Simulation summary

Sc2O2S (space group P-3m1), -4.5% uniaxial strain along [0001] | N12 | volume per atom: 12.8 Å³ per atom [observed: unstrained Sc2O2S (P63/mmc): volume = 13.43 Å³/atom (diffraction)]
MgHg₃S₄ (space group P4̄3m) | PET-OMAD-S (machine-learned potential) | speed of sound (longitudinal, polycrystalline): 3.511 km/s | polycrystalline transverse sound velocity: 1.565 km/s | elastic Debye temperature θ_D: 180.9 K
ZrLa₄ (space group R3̄m), under an applied pressure of 2 GPa | HISS | D(E) averaged from about 0.2 eV below to about 0.2 eV above E_F: 1.138 states/eV per atom
SnHf₂Sb₃ (space group P4̄m2) | N12 (remark: without LO-TO splitting) | maximum zone-center phonon frequency (no LO-TO splitting): 213 cm-1
Be₂SSe (space group I4̄2d) | DFT (r2SCAN) | lattice constant a: 5.019 Å | lattice parameter c: 10.03 Å | crystallographic density D_x: 3.392 g/cc | ⟨d_NN⟩: 2.148 Å | minimum first-shell coordination distance d_min of Se: 2.227 Å | largest Se–ligand distance in the first coordination shell: 2.227 Å
CrMgH₆ (space group R3̄) | DFT (LDA) | D(E) averaged from about 0.2 eV below to about 0.2 eV above E_F: 0.131 states/eV per atom | spin polarization near the Fermi level: -24.00 % | max. atomic spin moment m_s: 2.038 μB
CrLu₂O₆ (space group I4̄2m), +4.5% shear deformation between [110] and [001] | revTPSS | calculated direct gap E_g,dir: 2.526 eV
La₄As (space group Pm3̄m) | DFT-PBEsol (remark: without LO-TO splitting) | maximum zone-center phonon frequency (no LO-TO splitting): 214 cm-1